HSE06 predicts that lithium zirconium sulfide (Li$_4$ZrS$_4$) (I-42m) has a cell volume per atom of 22.0 Å³ per atom.
r2SCAN predicts that scandium tungsten oxide (Sc$_6$WO$_{12}$) (R-3) (biaxial ε$_∥$ = +1.2%, (0001) plane) has a cell volume per atom of 11.6 Å³ per atom. In the lab, unstrained Sc6WO12 (R-3) shows a volume of 11.66 Å³/atom (diffraction).
PBEsol gives InBi intermetallic (P4/mmm) (at 2 gigapascals) a cell volume per atom of 27.6 Å³ per atom. In experiments on InBi (P4/nmm) at ambient pressure, the volume is 29.88 Å³/atom (diffraction).
r2SCAN gives nickel cadmium zinc selenide (Ni$_2$CdZn$_2$Se$_5$) (I-4m2) a cell volume per atom of 22.0 Å³ per atom.
r2SCAN gives Sc$_4$ZrNi$_5$ intermetallic (P4/mmm) a cell volume per atom of 15.8 Å³ per atom.
HSE06 predicts that scheelite-type YVO4 (I41/a) (at 6 GPa) has a cell volume per atom of 11.3 Å³ per atom. Experimentally, YVO4 (I41/amd) at ambient pressure has a volume of 13.28 Å³/atom (diffraction).
r2SCAN gives GeSi$_5$ (P3m1) (+2.4% uniaxial strain parallel to [11-20]) a cell volume per atom of 20.8 Å³ per atom.
HSE06 gives Ti$_4$FeZn intermetallic (P4/mmm) a cell volume per atom of 15.0 Å³ per atom.
HSE06 predicts that Y2AlInN4 (Cmmm) has a cell volume per atom of 12.8 Å³ per atom.
PBEsol gives Co (P4$_1$32) (biaxial ε$_∥$ = -2.4%, (001) plane) a cell volume per atom of 10.4 Å³ per atom. In experiments on unstrained Co (Fm-3m), the volume is 11.13 Å³/atom (291 K, diffraction).
PBEsol gives Zr$_3$Ru$_2$Cu intermetallic (Cmmm) a cell volume per atom of 16.8 Å³ per atom.
PBEsol gives h-Al$_2$Ti a cell volume per atom of 15.6 Å³ per atom. In the lab, it shows a volume of 16.09 Å³/atom (diffraction).